formula; space group; system; functional; cell volume per atom [Å3/atom]; experimental value
YAl4N5; P63mc; -; r2SCAN; 11; -
Rb2Li2BaNiAs2S2; Pmma; -; r2SCANh; 24; -
TiCo6Ge6; P6/mmm; -; r2SCAN; 13; -
RbNa7(C2O4)4; P1; -; r2SCAN+rVV10; 12; -
Ba(PF6)2; P-421m; -; HSE06+D3; 15; -
SrAs2O6; P-31m; -; HSE06; 12; -
Cu3Ir3S8; R-3m; -; r2SCAN; 17; -
Ti3B4Bi2; Immm; -; r2SCAN+rVV10; 14; -
PbTe15S7O52(SO4); P1; no spin; r2SCAN+rVV10; 14; -
Bi4Sb3Br21; R-3; -; r2SCAN+rVV10; 35; -
AgPtO3; C2/m; -; r2SCAN; 15; -
LaGaO3; P4/mbm; -; r2SCAN; 12; LaGaO3 (Pnma): volume = 11.74 Å³/atom (diffraction)
Mg2CdO3; P-3m1; -; r2SCAN; 10; -
La4Rh7Ga6; Im-3m; -; r2SCAN; 19; -
TiNiAl2; Cmcm; -; r2SCAN+rVV10; 14; -
CuSc3O6; R3; -; r2SCAN; 11; -